First-principles data

CdHg2S2Se (C2), Br substituting for Se, 1 in 4 by MACE-MPA-0+D3(BJ) (machine-learned potential) -> substitution energy -0.44 eV
La4Pd4Zn3Sn (Pm) by DFT (PBEsol) -> polycrystalline P-wave velocity 3.721 km s⁻¹, transverse wave speed c$_{T}$ in a polycrystalline solid 1.657 km s⁻¹, Debye characteristic temperature from elastic data 200.5 K
GaCl (C2/m, #12), two-dimensional structure, thickness 1 layer by rVV10 -> cleaving energy 0.24 J m-2
BH$_{3}$S (Pmc2$_{1}$, #26) by HSE06+D3 (remark: doubtful: two programs disagree under rVV10) -> unit cell dimension c 4.766 Å
HfV$_{6}$Sn$_{6}$ (P6/mmm, #191) by DFT (r2SCAN) -> E$_{form}$ -0.19 eV atom⁻¹
NbZn$_{3}$ (P-6m2, #187) by SevenNet-l3i5 (machine-learned potential) -> volume 15.9 Å³ per atom [measured: NbZn3 (Pm-3m): volume 15.22 Å³/atom (diffraction)]
Cu$_{2}$ZnSnSe$_{4}$ (I-42m, #121), Zr substitutional on Cu, on 1 of 10 sublattice sites by DFT (r2SCAN) (remark: doubtful: the moment doesn't fit the electron count, so bands are partly filled on this k-mesh) -> total magnetization of the cell 0.560 Bohr magnetons, largest single-site spin moment (m$_{max}$) 0.223 Bohr magnetons
Cs$_{2}$YbBr$_{3}$Cl (Immm, #71) by DFT (PBEsol) -> transverse wave speed c$_{T}$ in a polycrystalline solid 1.354 km s⁻¹, Debye characteristic temperature from elastic data 134.8 K
(110) CoPtCu surface (P4mm, #99), thickness t = 7.6 Å by hybrid DFT (HSE06) (remark: doubtful: it includes the strain energy of another functional's geometry) -> surface formation energy 1.61 J m-2
Ag$_{7}$Al$_{3}$ (P-1, #2) by DFT (PBEsol) (remark: without LO-TO splitting) -> maximum zone-center phonon frequency (no LO-TO splitting) 244 1/cm
Mg$_{3}$Zn$_{8}$Sn (P3m1, #156), neutral interstitial H, 36-atom simulation cell by DFT (r2SCAN) -> maximum displacement of a host atom from its unrelaxed position 0.126 Å
BaCa (R-3m), neutral Ba-on-Ca antisite, 32-atom cell, Ca-rich by DFT (r2SCAN) -> formation enthalpy -0.23 eV